Computed values

At the DFT-HSE06 level, CaCdBi in #139 shows a bulk modulus B_0 of 41 GPa. According to DFT-PBEsol, LaInSe3 in Pnma has a bulk modulus B_0 of 57 GPa. According to DFT-PBEsol, LaPdSn in #187 has a bulk modulus B_0 of 81 GPa. At the DFT-PBEsol level, In4AlSb2P3 in Cm shows a bulk modulus B_0 of 58 GPa. According to MACE-MPA-0 (machine-learned potential), KAlSiO4 in I-4 has a bulk modulus B_0 of 54 GPa. Experimentally, KAlSiO4 (P63) has a bulk modulus of 58.6 GPa (powder, synchrotron X-ray diffraction to 6.1 GPa at room temperature). At the DFT-HSE06 level, Mg2Y3Sc in #123 shows a bulk modulus B_0 of 43 GPa. At the GAM level, Pd2AgAs in #225 shows a bulk modulus B_0 of 102 GPa. At the PET-OMAD-S (machine-learned potential) level, Ge5SSe2Te2 in #160 shows a bulk modulus B_0 of 43 GPa.